First-principles data

As measured, unstrained SiO2 (amorphous, fused silica) has a band gap of 9.0 eV (298 K). Within GLLB-SC, SiO2 [P6222] (-1% uniaxial strain along [0001]) is found to have a calculated band gap of 9.84 eV.

ordered Zr0.5Ti0.5H2 [C2/m, no. 12] ((001) biaxial strain, ε = -3%) was studied in TPSS, where its calculated band gap equals 0.00 eV.

Within MS2, the hafnium zirconium titanium telluride HfZrTiTe6 [R3, no. 146] is found to have a calculated band gap of 0.00 eV.

As measured, Cu3VO4 (I-42m) has an optical gap of 1.17 eV (roughly, at an unstated temperature, by diffuse reflectance, on a powder). Cu3VO4 [I-42m] was studied in PBE (remark: doubtful: the gap is so narrow that the bands may be crossed or inverted), where its calculated band gap equals 0.03 eV.

ordered Sn0.5Ge1.5SiN4 [Pm, no. 6] ((001) biaxial strain, ε_∥ = +3%, ε_⊥ = 0) was studied in PBEsol, where its calculated band gap equals 1.65 eV.

Ta2Ru2IrCo3 [C2/m] (+1.5% biaxial strain in the (001) plane, other dimensions held) was studied in PBE, where its calculated band gap equals 0.00 eV.

Within PBE+D3(BJ), Na2BiSbO6 [R3, no. 146] ((0001) biaxial strain, ε = +0.5%) is found to have a calculated band gap of 1.63 eV.

BaSrCaMgSi2O8 [P3m1] (+3% uniaxial strain along [0001]) was studied in PBE0@PBE, where its calculated band gap equals 7.01 eV.

Within PBEsol0, Pb2ZnSSe2 [I-4m2, no. 119] (cell parameters taken from Cd2ZnSSe2) is found to have a calculated band gap of 1.25 eV.

As measured, unstrained LiIO3 (P63) has a band gap of 4.37 eV (298 K). Within PW91, LiIO3 [P63] (+2% biaxial strain in the (0001) plane) is found to have a calculated band gap of 2.67 eV.

CoAl5 intermetallic [R-3c, no. 167] was studied in PBE, where its calculated band gap equals 0.00 eV.

Within HSE06, a 2D form of cadmium iodide is found to have a calculated band gap of 3.49 eV.

the magnesium platinum oxide Mg2Pt3O8 [R-3m, no. 166] ((10-10) biaxial strain, ε = +3%) was studied in PBE, where its calculated band gap equals 1.74 eV.

Within HSE06, Al3As2Sb [Imm2, no. 44] is found to have a calculated band gap of 1.83 eV.

Within HSE06@PBE, ordered Ga0.625Al0.375N [Cm, no. 8] is found to have a calculated band gap of 3.82 eV.

the vanadium aluminum oxide VAlO3 [R32, no. 155] was studied in PBE, where its calculated band gap equals 0.00 eV.